DFT results

At the GW (G0W0@LDA) level, 1T-HfS2 (P-3m1) (biaxial ε∥ = +3%, (0001) plane) shows a computed band-gap energy of 1.99 eV. As measured, unstrained HfS2 (P-3m1) has a band gap of 2.06 eV (20 K, transmittance and thermoreflectance).
According to PBE+D3(BJ), GaBP2 (R3m) has a computed band-gap energy of 0.49 eV.
At the HSE06@PBE level, Sr2AlTaO6 (P4/mmm) (biaxial ε∥ = +1.5%, (001) plane) shows a computed band-gap energy of 2.95 eV.
At the PBE level, Ga2AsSb (Pmm2) (biaxial ε∥ = +2%, (001) plane) shows a computed band-gap energy of 0.00 eV. Measurements on unstrained GaAs0.5Sb0.5 (alloy, F-43m) find a band gap of 0.81 eV.
According to WC, Ge3Sn (P-4m2) (biaxial ε∥ = -2%, (100) plane) has a computed band-gap energy of 0.00 eV.
At the r2SCAN level, K2SnF6 (Fm-3m) shows a computed band-gap energy of 6.48 eV.
At the optB88-vdW level, Ba3Sn2O7 (I4/mmm) shows a computed band-gap energy of 1.73 eV.
At the PBE level, Cs2IBr (Fm-3m) shows a computed band-gap energy of 4.29 eV.